Simulation summary

When B$_{2}$NP (space group No. 38) (-1.5% axial strain in the [100] direction) is calculated with HSEsol, the calculated E$_{g}$ (direct) is 1.921 eV. We ran PET-OMat-S (machine-learned potential) on InAlN$_{2}$ (space group No. 160) and found that its orientation-averaged phonon thermal conductivity at 300 K is 75.10 W/mK, its κ$_{L}$ (⊥ c, 300 K) is 78.99 W/mK, its κ$_{ph}$ ∥ c at 300 K is 67.30 W/mK and its orientation-averaged phonon thermal conductivity at 300 K for isotopically pure material is 75.93 W/mK. We ran LDA on Hf$_{3}$TiN$_{4}$ (space group No. 123) and found that its density of states within about 0.2 eV of the Fermi energy is 0.336 states/eV per atom. When cubic Laves phase yttrium dialuminide is calculated with PBE, the volume per atom is 20.3 Å³/atom. We ran PBE on VWSi$_{4}$ (space group No. 65) (in the TaWSi$_{4}$ lattice) and found that its density of states within about 0.2 eV of the Fermi energy is 0.343 states/eV per atom. When zinc-blende ZnS (space group F-43m) (+1% uniaxial strain along [111]) is calculated with PBEsol, the volume per atom is 19.3 Å³/atom. In the lab, unstrained ZnS (F-43m) shows a volume of 20.51 Å³/atom (diffraction). We ran AM05 on hexagonal close-packed yttrium and found that its lowest zone-centre optic mode frequency (negative when imaginary) is 89.31 cm⁻¹. When GeSi$_{3}$ (space group No. 42) (-1% axial strain in the [100] direction) is calculated with RPBE, the volume per atom is 22.8 Å³/atom.